At the r²SCAN+rVV10 level, CaBiO2I (Amm2) shows a ΔEf of -1.99 eV/atom.
According to r²SCAN+D4, xenon trioxide (Pnma) has a net magnetic moment μ of 0.00 μB per atom.
At the r²SCAN+D4 level, bismuth sulfochloride (P3m1) shows a ΔEf of -0.77 eV/atom. When BiSCl (Pnma) is measured, the formation enthalpy is -208 kJ/mol (give or take 0.023, at 298 K, from decomposition pressures).
According to r²SCAN+D4, NOI (Pnma) has a theoretical density of 3.24 g cm⁻³ and a decomposition energy ΔEd (compound minus competing phases) of 305 meV atom⁻¹.